Computed values

YAl2Sc4N7 (C2/m) was studied in DFT (PBE), where its formation energy per atom equals -1.5 eV atom⁻¹. Ga4Ta3NbO16 (I-42m) was studied in DFT (PBEsol), where its computed band-gap energy equals 2.1 eV. Within PW91, an α-anhydrous cadmium sulfate(100) slab (film thickness 9.9 Å) is found to have an ionisation energy of 7.7 eV. Within hybrid DFT (HSE06), the (10-10) surface of hexagonal-diamond Ge (P63/mmc) (6.9 Å film, hydrogen-capped) is found to have a computed band-gap energy of 1.6 eV. Within DFT (r2SCAN), a neutral Si-on-V antisite in A15 V3Si (Pm-3n) (32-atom cell, Si-rich) (remark: doubtful: it includes the strain energy of another functional's geometry) is found to have a defect formation enthalpy ΔHf of -0.7 eV. In experiments on BaAgAs (P63/mmc), the volume is 27.32 Å³/atom (diffraction). BaAgAs (P63/mmc) was studied in MACE-MPA-0 (machine-learned potential), where its V/N equals 28 Å³/atom. A (11-20) slab of ordered In0.5Ga0.5N (film thickness ~8 Å, plane indexed on the ordered lattice, Al replacing the outermost In atoms) was studied in PW91, where its ionisation energy equals 5.6 eV. Within DFT (r2SCAN), LaScAl2O6 (Imm2) is found to have a length of lattice vector a of 5.300 Å, a lattice parameter b of 7.415 Å and a c lattice constant of 5.227 Å. Within PET-OMat-S (machine-learned potential), Cd2HgS3 (P3m1) is found to have a formation energy per atom of -0.5 eV atom⁻¹. Within DFT (r2SCAN), Sn3Si2Ge3 (Cm) is found to have a density of 4.936 g/cc, an average nearest-neighbor distance of 2.506 Å, a length of lattice vector a of 15.71 Å, a lattice parameter b of 4.177 Å, a c lattice constant of 7.282 Å and an interaxial angle β in the conventional cell of 117.4 °. Within DFT (PBE), ordered NiGe0.5Si0.5 (P21/m) is found to have a density of states within about 0.4 eV of the Fermi energy of 0.316 states/eV per atom. Within DFT (PBEsol), an Ag dopant on a Si site (site 1 of 2) in ordered Ge0.25Si0.75O2 (Immm) (1 out of 9) (remark: doubtful) is found to have a net spin magnetic moment per cell of 0.499 μB and a maximum atom-resolved spin moment of 0.193 μB. BaSrTiNbO6 (F-43m) was studied in DFT (r2SCAN), where its density of states within about 0.4 eV of the Fermi energy equals 0.209 states/eV per atom. An ultrathin sheet of ordered Hf0.75Ti0.25S2 (P-3m1) (1-layer) was studied in DFT (LDA), where its electron affinity equals 5.8 eV. Within MACE-MPA-0 (machine-learned potential), a neutral Sn-on-Ge antisite defect (next to 1 Si and 3 Sn) in SnSi2Ge3 (P3m1) (24-atom supercell, referenced to the pure elements) is found to have a defect formation enthalpy ΔHf of 0.5 eV. a BaAg2S2(11-20) slab (P-3m1) (film thickness 8.8 Å) was studied in DFT (PBEsol), where its ionisation energy equals 4.1 eV. CdHgZnS3 (Imm2) was studied in PBE+D3(BJ), where its harmonic mean of the directional hole effective masses equals 0.238 m₀. Measurements on SiO2 (amorphous) find an ionisation energy of 9.4 eV. an α-quartz silicon(IV) oxide(0001) slab (P3221) (film thickness 7.3 Å) was studied in DFT (PBEsol), where its ionisation energy equals 8.5 eV. In the lab, TiO2 (P42/mnm) shows an ionisation energy of 7.36 eV (single crystal, (001) face, photoelectron spectroscopy). a rutile titanium(IV) oxide(100) slab (P42/mnm) (film thickness 6.9 Å) was studied in DFT (r2SCAN), where its ionisation energy equals 8.2 eV. TeS3 (Im-3m) was studied in rSCAN (remark: doubtful), where its average vF equals 11.51 10⁵ m/s. Within RPBE, an ordered Cd0.8Hg0.2Te(100) slab (I-4) (film thickness 15.4 Å) (remark: doubtful: it includes the strain energy of another functional's geometry) is found to have a surface formation energy of 0.4 J/m². a NiCu(11-20) slab (P-6m2) (film thickness 7.4 Å) was studied in DFT (PBE), where its computed band-gap energy equals 0.0 eV. Within DFT (PBE), Ga4Al2P3Sb2As (Cm) is found to have a formation energy per atom of -0.3 eV atom⁻¹. Within hybrid DFT (HSE06), a GaAlInP3(11-20) slab (P3m1) (film thickness 4.0 Å) is found to have a computed band-gap energy of 2.7 eV. Ga6Al5InAs3Sb9 (Cm) was studied in DFT (PBEsol), where its energy of mixing ΔE_mix (reference states: Ga2Al2AsSb3 and Ga2In2AsSb3, both in space group R3m) equals -3.231 meV per atom. When bulk AlP (F-43m) is measured, the band gap is 2.45 eV (300 K, indirect). Within HSE06@PBE, the (10-10) surface of wurtzite AlP (P63mc) (6.7 Å film) is found to have a computed band-gap energy of 2.6 eV. A (100) slab of Au5Ag (thickness ≈ 14 Å, indexed as {111} in the underlying cubic cell, Zn substituted for the outermost Au) was studied in DFT (PBE), where its average nearest-neighbor distance equals 2.835 Å, its distance between the outermost atomic planes equals 11.74 Å and its shortest interatomic distance between a substituted site and the remainder of the film equals 2.783 Å. In the lab, the (110) surface of ZnS (F-43m) shows an electron affinity of 3.8 eV ((110) face, photoemission ionisation energy minus band gap). Within PBEsol+D3, the (110) face of sphalerite (zinc monosulfide) (film thickness 3.9 Å) is found to have an electron affinity of 3.0 eV. An ultrathin sheet of ordered Ge0.5Si0.5P (Cm) (1-layer) was studied in PBE+D3(BJ), where its formation energy per atom equals 0.0 eV atom⁻¹. Measurements on In2O3 (R-3c) find a formation enthalpy of -925.92 kJ/mol (α, 298 K). Within DFT (r2SCAN), corundum-type diindium trioxide (R-3c) (remark: doubtful: it includes the strain energy of another functional's geometry) is found to have a formation energy per atom of -1.9 eV atom⁻¹. As measured, Fe (Im-3m) has a = 2.86 Å (bcc, 298 K) and a density of 7.874 g/cm³ (alpha). bcc elemental iron was studied in DFT (PBEsol), where its length of lattice vector a equals 2.786 Å, its density equals 8.575 g/cc, its average nearest-neighbor distance equals 2.413 Å and its mean separation ⟨d⟩ between iron and its 8 closest neighbors equals 2.413 Å. A neutral Ga-on-Al antisite defect in ordered In0.5Ga0.25Al0.25P (R3m) (32-atom supercell, referenced to the pure elements) was studied in SevenNet-l3i5 (machine-learned potential), where its defect formation enthalpy ΔHf equals 0.5 eV.